| crystal | symmetry | case | functional | remark | result | observed |
|---|---|---|---|---|---|---|
| CoNiSi₄ | R3̄m | (112̄0) facet, 3.7 Å film | DFT-PBE | - | vacuum work function 4.77 eV | - |
| InGaAlN₃ | P3m1 | C_N (next to 1 Al and 3 Ga), 16.7% C | WC | doubtful | cell spin magnetic moment 0.161 μ_B; largest local magnetic moment (spin contribution) 0.058 μ_B | - |
| YHfZr₂ | P3m1 | neutral Zr_Y (site 1 of 3), 48-atom cell | DFT-PBE | - | density of electronic states g(E) within roughly 0.4 eV on either side of the Fermi level 1.127 states/eV per atom | - |
| Mn2NF | R-3m | Cl substituting for F, 1 in 7 | r2SCAN+rVV10 | not the ground state; doubtful | substitution energy E_sub 2.03 eV | - |
| ZrTiN₂ | R3̄m | Pb_Zr, 14.3% Pb | DFT-PBE | - | density of electronic states g(E) within roughly 0.4 eV on either side of the Fermi level 0.366 states/eV per atom | - |
| delta-dinickel silicide | - | - | DFT-PBE | - | mean atomic volume 11.0 Å^3/atom | volume = 10.92 Å³/atom (diffraction) |
| Pb4Te3S | Pm-3m | - | DFT-PBE | - | GH 24.79 GPa; Young's modulus (Voigt–Reuss–Hill average) 61.84 GPa; Poisson's ratio (Hill) 0.247; longitudinal wave speed cL in a polycrystal 3.101 km/s; polycrystalline transverse sound velocity 1.797 km/s; elastic Debye temperature θD 184.0 K | - |
| zincblende cadmium telluride | - | In_Cd, 1 in 16 | RPBE+D3 | doubtful | cell spin magnetic moment 0.482 μ_B; largest local magnetic moment (spin contribution) 0.080 μ_B | - |
| B27-titanium monoboride | - | (001) facet, 4.5 Å film | DFT-r2SCAN | doubtful: it includes the strain energy of another functional's geometry | specific surface energy 3.19 J m⁻² | - |
| rhombohedral ZnIn2S4 | R3m | sheet, 1 layer | PBE+D3 | doubtful | vacuum work function 3.94 eV | - |
| GeSiO₄ | I4₁md | (110) facet, 8.6 Å film | HSE06@PBE | - | CBM depth below vacuum 4.97 eV | - |
| SrCdZnAs₂ | P3m1 | - | GLLB-SC | - | calculated band gap 0.53 eV | - |